Computed values

| formula | symmetry | system | functional | result | observed |
|---|---|---|---|---|---|
| GaCdInO4 | R3m | - | DFT (PBEsol) | lattice constant a 3.378 Å; lattice constant c 27.04 Å; density 6.729 g/cm³; mean distance to the nearest neighbour 2.037 Å | - |
| CuF2 | P42/mnm | -1.2% biaxial strain in the (001) plane | DFT (PBEsol) | lattice constant a 4.604 Å; lattice constant c 3.136 Å; density 5.072 g/cm³; mean distance to the nearest neighbour 1.976 Å; shortest distance from F to its first shell of neighbours 1.976 Å; longest distance from F to its first shell of neighbours 2.024 Å | unstrained CuF2 (P21/c): density = 4.85 g/cm³ |
| HfTi3O8 | Immm | - | DFT (PBE) | lattice constant a 6.075 Å; lattice constant b 6.625 Å; lattice constant c 6.678 Å; density 5.561 g/cm³; mean distance to the nearest neighbour 1.973 Å | - |
| GeMg2O6Si | Cc | -1.2% biaxial strain in the (010) plane | DFT (PBEsol) | lattice constant a 9.400 Å; lattice constant b 8.999 Å; lattice constant c 5.026 Å; density 3.917 g/cm³; mean distance to the nearest neighbour 1.748 Å; shortest distance from Mg to its first shell of neighbours 1.990 Å | - |
| Ga4TeSe2S | P3m1 | -4.5% biaxial strain in the (0001) plane | PBE+D3(BJ) | lattice constant a 3.647 Å; lattice constant c 16.32 Å; density 5.268 g/cm³; mean distance to the nearest neighbour 2.443 Å; shortest distance from Te to its first shell of neighbours 2.578 Å; longest distance from Te to its first shell of neighbours 2.578 Å | - |
| Ba2O6SnTi | Fm-3m | - | DFT (PBEsol) | lattice constant a 8.094 Å; density 6.729 g/cm³; mean distance to the nearest neighbour 2.160 Å; shortest distance from O to its first shell of neighbours 1.971 Å; longest distance from O to its first shell of neighbours 2.076 Å | - |
| AlGaIn2O6 | R3 | -0.75% biaxial strain in the (11-20) plane | DFT (PBEsol) | lattice constant a 5.187 Å; lattice constant c 13.49 Å; density 6.650 g/cm³; mean distance to the nearest neighbour 1.952 Å; shortest distance from Al to its first shell of neighbours 1.884 Å; longest distance from Al to its first shell of neighbours 1.992 Å | - |
| hcp Cu | P63/mmc | started as hcp | DFT (PBE) | lattice constant a 2.577 Å; lattice constant c 4.206 Å; density 8.723 g/cm³; mean distance to the nearest neighbour 2.576 Å; shortest distance from Cu to another atom 2.576 Å | Cu (phase not stated): density = 8.96 g/cm³ (cubic) |
| rutile GeO2 | P42/mnm | - | DFT-LDA | lattice constant a 4.372 Å; lattice constant c 2.863 Å; density 6.351 g/cm³; mean distance to the nearest neighbour 1.868 Å; shortest distance from Ge to its first shell of neighbours 1.868 Å; longest distance from Ge to its first shell of neighbours 1.891 Å | a = 4.396 Å (298 K, X-ray powder diffraction), density = 6.239 g/cm³ (α, tetragonal, 293 K) |
| GeIr4Si | P-6m2 | at 6 GPa | DFT (PBEsol) | lattice constant a 4.173 Å; lattice constant c 5.425 Å; density 17.65 g/cm³; mean distance to the nearest neighbour 2.496 Å; mean distance from the Ir site to its first shell of neighbours 2.696 Å | - |
| Ca2OSb2Sr2 | Imm2 | - | DFT (PBEsol) | lattice constant a 4.732 Å; lattice constant b 4.827 Å; lattice constant c 16.84 Å; density 4.446 g/cm³; mean distance to the nearest neighbour 2.750 Å | - |
| GeO2Sn | Cmc21 | at 1.5 GPa | rev-vdW-DF2 | lattice constant a 4.646 Å; lattice constant b 4.860 Å; lattice constant c 11.17 Å; density 5.883 g/cm³; mean distance to the nearest neighbour 1.987 Å; shortest distance from Sn to its first shell of neighbours 2.156 Å | - |
| MoN2Ti | P-6m2 | -1.2% uniaxial strain along [1-100] | DFT (PBE) | lattice constant a 2.870 Å; lattice constant c 5.425 Å; density 7.316 g/cm³; mean distance to the nearest neighbour 2.135 Å; shortest distance from N to its first shell of neighbours 2.129 Å; longest distance from N to its first shell of neighbours 2.157 Å | - |
| SrTlCr2F11 | I4/m | - | PBE+U | lattice constant a 9.037 Å; lattice constant c 9.620 Å | - |
| GeMgO3 ilmenite | - | -0.75% uniaxial strain along [11-20] | DFT-LDA | lattice constant a 4.920 Å; lattice constant c 13.62 Å; density 5.082 g/cm³; mean distance to the nearest neighbour 1.883 Å; shortest distance from Ge to its first shell of neighbours 1.851 Å; longest distance from Ge to its first shell of neighbours 1.948 Å | unstrained GeMgO3 (R-3): a = 4.937, c = 13.741 Å (298 K, X-ray powder diffraction); unstrained GeMgO3 (ilmenite, R-3): density = 4.97 g/cm³ |
| GdLaLi2Si3 | Cmcm | - | PBE+U | lattice constant a 4.427 Å; lattice constant b 18.58 Å; lattice constant c 6.741 Å | - |
| LiO4PZn | I-4 | -2% uniaxial strain along [001] | DFT (PBEsol) | lattice constant a 4.767 Å; lattice constant c 7.272 Å; density 3.363 g/cm³; mean distance to the nearest neighbour 1.672 Å; shortest distance from Li to its first shell of neighbours 1.987 Å; longest distance from Li to its first shell of neighbours 1.987 Å | - |
| La5Sn3 | P63/mcm | - | DFT (PBE) | lattice constant a 9.532 Å; lattice constant c 7.014 Å; density 6.322 g/cm³; mean distance to the nearest neighbour 3.308 Å | - |
| IrPt7Si8 | Pm | -1.5% biaxial strain in the (100) plane | DFT (r2SCAN) | lattice constant a 5.645 Å; lattice constant b 7.089 Å; lattice constant c 5.882 Å; density 12.58 g/cm³; mean distance to the nearest neighbour 2.409 Å; shortest distance from Pt to its first shell of neighbours 2.408 Å | - |
| BaO2PTa | P4/mmm | - | DFT (r2SCAN) | lattice constant a 4.176 Å; lattice constant c 4.933 Å; density 7.361 g/cm³; mean distance to the nearest neighbour 2.336 Å | - |
| Bi4S5Se | P21/m | - | DFT (PBEsol) | lattice constant a 10.99 Å; lattice constant b 3.986 Å; lattice constant c 11.30 Å; density 7.211 g/cm³; mean distance to the nearest neighbour 2.688 Å; β of the conventional cell 90.45 ° | - |
| ScIn2AlO6 | R3 | - | DFT (PBEsol) | lattice constant a 5.289 Å; lattice constant c 14.00 Å; density 5.840 g/cm³; mean distance to the nearest neighbour 1.988 Å | - |
| Ag2Al4MoNb | Pmm2 | -2.4% biaxial strain in the (100) plane | DFT (PBEsol) | lattice constant a 3.961 Å; lattice constant b 3.829 Å; lattice constant c 8.231 Å; density 6.817 g/cm³; mean distance to the nearest neighbour 2.722 Å; shortest distance from Ag to its first shell of neighbours 2.681 Å | - |
| Se | P3121 | -1% uniaxial strain along [11-20] | PBE+D3(BJ) | lattice constant a 4.057 Å; lattice constant c 5.146 Å; density 5.397 g/cm³; mean distance to the nearest neighbour 2.446 Å; shortest distance from Se to its first shell of neighbours 2.445 Å; longest distance from Se to its first shell of neighbours 2.448 Å | unstrained Se (grey hexagonal, P3121): a = 4.366, c = 4.959 Å; unstrained Se (metallic, P3121): density = 4.79 g/cm³ (298 K) |